Computed values

Formula	Space group	System	Theory	Result	measured
Lu2Sc4SiS5	Cm	(10-1) surface	r2SCAN meta-GGA	E<sub>surf</sub> 0.73 J m⁻²	-
Tl6PbBr8	R-3	-	HSE06 hybrid DFT	calculated minimum direct energy gap 3.66 eV	-
NaCs<sub>2</sub>P<sub>3</sub>O<sub>9</sub>	#198	temperature: 300	Boltzmann equation in r²SCAN	average lattice thermal conductivity at room temperature (r2SCAN) 0.39 W/m-K; lattice thermal conductivity along the least conductive direction at room temperature (BTE, r2SCAN) 0.39 W/m-K; highest-to-lowest directional ratio of lattice thermal conductivity κ<sub>l</sub> at room temperature obtained by solving the BTE with r2SCAN force constants 1.00; average phonon linewidth-to-frequency ratio at room temperature from the Boltzmann transport equation with r2SCAN 6.80 %; relative coherence contribution to the lattice thermal conductivity at room temperature (BTE, r2SCAN) 59.00 %	-
W<sub>2</sub>CrFe<sub>2</sub>N<sub>5</sub>	#160	-	r2SCAN meta-GGA	formation enthalpy -0.48 eV per atom	-
orthorhombic Al$_2$GaSi$_3$Tc$_3$	Pmmn	gap: HSE06, wavelength: 1550, thickness: 500	r²SCAN with spin-orbit coupling, by independent particles and with the shift to HSE06's gap, at long wavelengths	independent-particle refractive index with SOC in the long-wavelength limit 3.99; independent-particle birefringence in the long-wavelength limit including SOC 0.282	-
Ni<sub>5</sub>O<sub>8</sub>	#10	-	r²SCAN+U	crystal density 5.27 g/cm³; energy relative to the most stable decomposition products 95 meV atom⁻¹	-
YTe2S	Cmcm	-	r²SCAN+rVV10	B<sub>0</sub> 51 GPa	-
Pd<sub>2</sub>Ba<sub>3</sub>S	#65	-	GGA-PBEsol	B<sub>0</sub> 36 GPa	-
Ni<sub>9</sub>Mg<sub>2</sub>Ge<sub>8</sub>	#191	-	r2SCAN meta-GGA	formation enthalpy -0.27 eV per atom	-
Rb<sub>4</sub>Hf<sub>2</sub>O<sub>2</sub>F<sub>10</sub>	#12	-	HSE06 hybrid DFT	calculated band gap 6.22 eV	-
BiCuOSe	P4/nmm	-	r²SCAN+rVV10	B<sub>0</sub> 91 GPa	bulk modulus 83 GPa (powder, synchrotron XRD in diamond anvil cell)
PbMoNb<sub>6</sub>Zr<sub>2</sub>	#123	-	r2SCAN meta-GGA	net magnetic moment μ 0.00 Bohr magnetons per atom	-
MoKO<sub>2</sub>F	#152	-	r²SCAN+rVV10	V/N 13.0 Å³ per atom	-
AgRa	#63	-	r2SCAN meta-GGA	formation enthalpy -0.20 eV per atom	-
W<sub>4</sub>Li<sub>2</sub>O<sub>8</sub>I<sub>3</sub>Br<sub>7</sub>	#2	-	r2SCAN meta-GGA	net magnetic moment μ 0.00 Bohr magnetons per atom	-
Au<sub>2</sub>PdSiSe<sub>4</sub>	#72	temperature: 900, bands: hse06, carriers: holes, doping: 19	AMSET without the carriers' screening of phonons (r²SCAN's bands fitted to HSE06's, with spin-orbit coupling)	relative contribution of polar optical phonons to hole scattering in the pure crystal at 900 K 69 %; Fröhlich scattering rate for holes in the pristine material at 900 K 76.5 per ps; S (AMSET, p = 10¹⁹ cm⁻³, T = 900 K) 388 μV/K	-
SiTe<sub>2</sub>	#14	-	HSE06 hybrid DFT	calculated band gap 1.65 eV	-
BeO	#186	-	Boltzmann equation in r²SCAN	relative coherence contribution to the lattice thermal conductivity at room temperature (BTE, r2SCAN) 0.17 %; highest-to-lowest directional ratio of lattice thermal conductivity κ<sub>l</sub> at room temperature obtained by solving the BTE with r2SCAN force constants 1.32; lattice thermal conductivity along the least conductive direction at room temperature (BTE, r2SCAN) 257.29 W/m-K; average phonon linewidth-to-frequency ratio at room temperature from the Boltzmann transport equation with r2SCAN 0.18 %; average lattice thermal conductivity at room temperature (r2SCAN) 312.0 W/m-K	BeO (wurtzite, P63mc): thermal conductivity 250 W/(m K) (ceramic)
WY<sub>2</sub>O<sub>6</sub>	#19	-	HSE06 hybrid DFT	formation enthalpy -3.13 eV per atom	WY2O6 (P2/c): formation enthalpy -2929 kJ/mol
HfTi2TaN4	I4/mmm	-	isotropic Eliashberg theory in r²SCAN	isotropic Eliashberg T<sub>c</sub> 23.7 K	-
Ni<sub>4</sub>TiHf<sub>3</sub>Ge<sub>4</sub>	#6	(11-2) surface plane, NSP calculation	r2SCAN meta-GGA	E<sub>surf</sub> 2.06 J m⁻²	-
KSrTiTaO6	Cm	-	HSE06 hybrid DFT	calculated band gap 3.18 eV	-
Bi<sub>4</sub>SnPbLi<sub>2</sub>Sb<sub>2</sub>	#160	-	HSE06, intrinsic part, bands filled at 300 K	σ<sub>SH</sub> (HSE06) 316 ħ/e S/cm; collinear spin Hall conductivity from HSE06 with spins parallel to the spin current 224 ħ/e S/cm	-
Al<sub>2</sub>Zn<sub>15</sub>Y<sub>2</sub>	#166	-	r2SCAN meta-GGA	crystal density 6.79 g/cm³; energy relative to the most stable decomposition products 1 meV atom⁻¹; E<sub>coh</sub> per atom 2.25 eV per atom; Fermi-level density of states 0.17 per eV per atom	-